Computed values

Formula; Symmetry; System; lab value; Method; Remark; Result
ScInSi2O7; C2; at 3 GPa; -; hybrid DFT (HSE06); -; theoretical smallest valence-to-conduction band gap at the same k-point 5.585 eV
Co₂NiSi₃ (cobalt nickel silicide); P-3m1, #164; -; -; DFT (PBE); -; "ρ 6.624 g/cm^3; average distance from each atom to its closest neighbor 2.400 Å; cell length a 3.940 Å; cell length c 4.864 Å; ⟨d⟩ from the Si site to its 8 NNs 2.419 Å"
intermetallic LiPtInPb; F-43m, #216; -; -; PET-OMat-S (machine-learned potential); -; "polycrystalline longitudinal sound velocity 2.643 km s⁻¹; transverse sound velocity vt of the polycrystalline aggregate 0.982 km s⁻¹; Debye characteristic temperature from elastic data 122.4 K"
cubic SrF2; Fm-3m; -1.2% biaxial strain in the (110) plane; -; AM05; -; theoretical electronic band gap 6.99 eV
MgZnTe₂ (magnesium zinc telluride); R-3m, #166; -; -; DFT (PBEsol); -; "electronic density of states near the Fermi level (within about 0.2 eV) 0.270 states/eV per atom; average electron speed at the Fermi level 4.486 10⁵ m/s"
Mg₂PCl; R3m, #160; -; -; DFT (PBEsol); -; heat of formation -0.83 eV/atom
intermetallic MnAu₂; I4/mmm, #139; -; -; DFT (PBEsol); -; mean atomic volume 16.2 A^3/atom
rhombohedral Bi; R-3m; -; -; DFT-LDA; -; electronic density of states near the Fermi level (within about 0.4 eV) 0.208 states/eV per atom
Ba₂TiZrO₆ (barium titanium zirconium oxide); P4/mmm, #123; -; -; SCAN; -; heat of formation -3.59 eV/atom
Hg₄STe₃; P-4m2, #115; -; -; Stillinger-Weber (force field); -; "elastic modulus C44 19.42 GPa; Poisson's ratio (Hill) 0.350; polycrystalline longitudinal sound velocity 2.914 km s⁻¹; transverse sound velocity vt of the polycrystalline aggregate 1.401 km s⁻¹; Debye characteristic temperature from elastic data 148.8 K"
HfO2; P42/nmc; -1.5% biaxial strain in the (001) plane; unstrained HfO2 (phase not stated): smallest direct gap = 5.9 eV; HSE06@PBE; -; theoretical smallest valence-to-conduction band gap at the same k-point 6.590 eV
intermetallic Li₂PtCd; F-43m, #216; -; -; DFT (r2SCAN); -; "elastic modulus C44 36.10 GPa; Poisson's ratio (Hill) 0.410"
trigonal barium disilicide; P-3m1, #164; +1.5% [11-20]/[0001] shear strain; -; PBE+D3; doubtful; average electron speed at the Fermi level 5.808 10⁵ m/s
lithium hydroxide; P4/nmm, #129; +2% (001) biaxial strain; -; r2SCAN+D4; -; me* 0.66 m_0
HfSnSi₂O₈; I-4m2, #119; -0.5% (001) biaxial strain; -; PBE0@PBE; -; theoretical smallest valence-to-conduction band gap at the same k-point 5.592 eV
BaPbZr2O6; Amm2; at 6 GPa; -; HSE06@PBE; -; theoretical smallest valence-to-conduction band gap at the same k-point 5.279 eV
tetragonal chalcocite (cuprous sulfide); -; uniaxial strain ε = +1% along [110]; unstrained Cu2S (P43212): volume = 15.02 Å³/atom (diffraction); PET-OMat-S (machine-learned potential); -; mean atomic volume 14.8 A^3/atom
titanium trialuminide; Pmm2, #25; -; "TiAl3 (I4/mmm): Poisson's ratio = 0.18; TiAl3 (tI8, I4/mmm): shear modulus = 93 GPa (polycrystal, average of single-crystal constants); TiAl3 (I4/mmm): Young's modulus = 220 GPa (nanoindentation)"; EAM (force field); -; "shear modulus (VRH average) 42.60 GPa; Hill-averaged Young's modulus 112.8 GPa; energy relative to the I4/mmm phase 50.99 meV per atom; Poisson's ratio (Hill) 0.324; polycrystalline longitudinal sound velocity 7.155 km s⁻¹; transverse sound velocity vt of the polycrystalline aggregate 3.653 km s⁻¹"
Sn₂ZnO₃ (tin zinc oxide); C2/m, #12; -; -; DFT (PBEsol); -; heat of formation -1.28 eV/atom
Sr₂TiSnO₆ (strontium titanium tin oxide); P4mm, #99; +2.25% (001) biaxial strain; -; DFT-LDA; -; "strain energy per atom 13.40 meV per atom; average in-plane normal stress (+ tensile, − compressive) 7.736 GPa"
GdLuGaAlO₆; Cm, #8; with the lattice vectors of LuInGaAlO₆; -; DFT (PBE); -; magnetic moment 0.70 μ_B/atom
intermetallic MnFe₆Pt₂Pd; P4mm, #99; -; -; PET-OMat-S (machine-learned potential); -; mean atomic volume 13.0 A^3/atom
CrNbS4; Cmmm; spins alternating (010) planes; -; DFT (PBEsol); -; "electronic density of states near the Fermi level (within about 0.4 eV) 0.515 states/eV per atom; maximum local spin moment 2.110 μB; total energy with respect to the ferromagnetically initialized calculation -32.82 meV per Cr atom"
Al₂TaNbO₈ (aluminum tantalum niobium oxide); Pnc2, #30; -; -; DFT (PBE); doubtful: it includes the strain energy of another functional's geometry; heat of formation -2.87 eV/atom